DFT results

According to DFT-PBE, Au3In in Pmmn has an a-axis length of 4.799 Å, a lattice parameter b of 6.042 Å, a lattice constant c of 5.253 Å, a volumetric mass density of 15.39 g/cc, an avg. NN distance rNN of 2.962 Å and a minimum atomic pair distance r_min of 2.958 Å. Measurements on Au3In (Pmmn) find a = 4.746, b = 5.864, c = 5.168 Å (diffraction, on the paper's own axes). According to DFT-PBE, the (1 0 0) surface plane of orthorhombic CoAl (cobalt monoaluminide) in Pmmn (film thickness 9.4 Å) has a work function φ of 4.29 eV. According to WC, a neutral Te vacancy (next to 2 Bi and 1 Sb) in a sheet of Bi2Sb2SeTe5 (cell size N_atoms = 20) (remark: doubtful) has an EA of 4.42 eV. According to DFT (LDA), a sheet of rhombohedral ordered InTe0.5Se0.5 in R3m (layer count 3) has a computed Eg^dir of 0.518 eV. According to EAM (force field), the (1 1 0) surface plane of orthorhombic NiPt2Pd in Pmmm (film thickness 8.9 Å) has a surface formation energy of 2.08 J/m². According to PET-MAD-S 1.6 (machine-learned potential), a neutral Nb vacancy in hexagonal NbS2 (niobium(IV) sulfide) in P63/mmc (24-atom supercell, S-rich conditions) (remark: doubtful: it includes the strain energy of another functional's geometry) has an energy of formation of 2.43 eV. At the DFT-PBE level, a (0001) film of NbSi2 (niobium disilicide) (~9 Å thick, outermost Nb replaced by V) shows an electronic DOS in a window of about ±0.2 eV centered on the Fermi energy of 0.737 states/eV per atom. According to DFT-r2SCAN, a S substitutional on Sb (next to 1 Al and 3 In) in trigonal AlIn2AsSb2 in P3m1 (1/8 substitution) has an a-axis length of 4.400 Å, a lattice constant c of 10.88 Å, an average distance from the impurity site to the 4 nearest atoms of 2.621 Å and a relative change in volume per atom of -1.716 %. At the PBE+D3(BJ) level, monoclinic NbYSe4 in P2/m shows a heat of formation of -1.11 eV per atom. At the DFT-PBEsol level, orthorhombic SnInCuO4 in Imma shows a heat of formation of -1.24 eV per atom. At the revPBE level, the (1 1 0) surface plane of CdTe (cadmium(II) telluride) (film thickness 11.7 Å) (remark: doubtful: it includes the strain energy of another functional's geometry) shows a surface formation energy of 0.21 J/m². According to DFT-PBE, the (001) surface of rock-salt NaF in Fm-3m (9.4 Å film) has a surface formation energy of 0.27 J/m².